DFT results

| formula | symmetry | system | method | result | experiment |
|---|---|---|---|---|---|
| HfZrO4 | P-4m2 | - | DFT-HSE06 | volume 11.1 Å^3/atom | - |
| MgSiO2(OH)2 | Pm | - | r2SCAN+rVV10 | calculated minimum direct band gap 5.93 eV | - |
| YMgB | P3̄m1 | - | DFT-r2SCAN | shear modulus G 42 GPa; E 104 GPa | - |
| Sr₂Fe₃NiAs₄ | Ccce | - | DFT-r2SCAN | volume 19.4 Å^3/atom | - |
| CdFe2F6 | C2/m | - | r2SCAN+U | enthalpy of formation -2.48 eV atom⁻¹ | - |
| LaIrBN | P4/nmm | - | DFT-PBE | ρ 10.30 g/cm^3; decomposition energy (negative if stable) -54 meV per atom; crystal binding energy relative to isolated atoms 6.87 eV atom⁻¹; DOS at the Fermi level 0.25 per eV per atom | - |
| Ni₃OsO₆ | R3 | - | DFT-r2SCAN | ρ 7.76 g/cm^3; decomposition energy (negative if stable) 30 meV per atom; crystal binding energy relative to isolated atoms 5.05 eV atom⁻¹; DOS at the Fermi level 0.35 per eV per atom | - |
| alpha-P4S4 | C2/c | - | DFT-HSE06 | calculated VBM–CBM gap 2.93 eV | - |
| Sc₂Be₁₅Zn₂ | R3̄m | - | DFT-PBE | ρ 3.09 g/cm^3; decomposition energy (negative if stable) 49 meV per atom; crystal binding energy relative to isolated atoms 3.64 eV atom⁻¹; DOS at the Fermi level 0.21 per eV per atom | - |
| NbTe₃ | P2₁/m | - | rev-vdW-DF2 | ρ 7.25 g/cm^3; decomposition energy (negative if stable) 58 meV per atom; DOS at the Fermi level 0.41 per eV per atom | - |
| stannite Cu₂CoSnS₄ | - | - | DFT-r2SCAN | compression modulus 78 GPa | - |
| α-NaFeO2-type SrHfN2 | R-3m | - | HSE06 under pressure (with r2SCAN's cells and pressures) | change in the lowest direct HSE06 energy gap per unit volumetric strain 2.07 eV | - |
| CsNaHfF₆ | F4̄3m | - | DFT-HSE06 | enthalpy of formation -3.54 eV atom⁻¹ | - |
| Bi₂GeO₅ | Cmc2₁ | - | r2SCAN+rVV10 | compression modulus 80 GPa | - |
| MoS2Cl3 | Immm | - | DFT-PBE | net magnetic moment μ 0.00 Bohr magnetons per atom | - |
| RbBaBi | P-62m | - | r2SCAN+rVV10 | compression modulus 19 GPa | - |
| Li2TiF4 | Fd-3m | - | r2SCAN+U | enthalpy of formation -3.09 eV atom⁻¹ | - |
| SrTc2O8 | P-3m1 | - | DFT-PBE | ρ 2.73 g/cm^3; crystal binding energy relative to isolated atoms 5.56 eV atom⁻¹ | - |
| Cs₃PS₃ | R3m | - | DFT-HSE06 | calculated minimum direct band gap 3.42 eV | - |
| MnSbS₂Br | C2/m | - | r2SCAN+rVV10 | enthalpy of formation -0.78 eV atom⁻¹ | - |
| HgO | R3̄ | - | DFT-HSE06 | calculated VBM–CBM gap 2.24 eV | HgO (Pnma): band gap = 1.9 eV (powder) |
| CeNi₄B | P6/mmm | - | DFT-r2SCAN | compression modulus 174 GPa | - |
| Bi₂Hf₅S₁₃ | C2/m | - | r2SCAN+rVV10 | ρ 5.96 g/cm^3; decomposition energy (negative if stable) 106 meV per atom; crystal binding energy relative to isolated atoms 5.29 eV atom⁻¹ | - |
| V2O5 | Cc | - | r2SCAN+U | volume 13.4 Å^3/atom | V2O5 (Pmmn): volume = 12.91 Å³/atom (diffraction) |
| CoNbCl₆ | R3 | - | r2SCAN+U+rVV10 | ρ 3.20 g/cm^3; decomposition energy (negative if stable) 46 meV per atom | - |
| K2PtBr6 | I4/m | - | DFT-HSE06 | calculated VBM–CBM gap 2.34 eV | - |
| CuSi₂P₃ | Cmc2₁ | - | HSE06 with spin-orbit coupling | calculated VBM–CBM gap 0.00 eV | - |
| wolframite-type MgWO₄ | P2/c | - | DFT-PBE | net magnetic moment μ 0.00 Bohr magnetons per atom | - |
| RbAuF₄ | C2/m | - | DD-r2SCANH with spin-orbit coupling | DD-r2SCANH minimum direct gap minus fundamental gap 0.10 eV | - |
| cubic Cu₂S | - | - | DFT-HSE06 | calculated minimum direct band gap 0.34 eV | Cu2S (γ): smallest direct gap = 1.83 eV (film, 300 K, transmission and reflection) |
| GdNiP | P6₃/mmc | - | DFT-r2SCAN | volume 17.2 Å^3/atom | - |
| spinel Ni₃O₄ | - | double counting: fixed, kelvin: 600 | PBEsol+DMFT at 600 K with no U on the anions and a fixed double counting | smaller of the magnetic-ion shares of the valence and conduction band edge states in DMFT, taken as 0 when no gap exists or a wide band sets it 0.0 % | - |